FeTe2O5Br (P21/c): calculated and measured properties

Volume
- calculated, HSEsol: 16.38 Å³/atom
- calculated, GGA-PBE: 17.76 Å³/atom
- calculated, r2SCAN+rVV10: 16.55 Å³/atom
- calculated, r2SCAN0: 16.86 Å³/atom
- calculated, GGA-PBEsol: 16.37 Å³/atom
- calculated, r2SCAN+U+rVV10: 16.57 Å³/atom
- calculated, PBE+U: 17.76 Å³/atom
- calculated, r2SCAN+D4: 16.7 Å³/atom
- calculated, LAK: 17.67 Å³/atom
- calculated, r2SCANh: 17 Å³/atom
- calculated, AM05: 16.95 Å³/atom
- calculated, B3LYP: 18.42 Å³/atom
- calculated, PBE0: 17.2 Å³/atom
- calculated, r²SCAN: 17.07 Å³/atom
- measured: 16.67 Å³/atom (291 K, diffraction)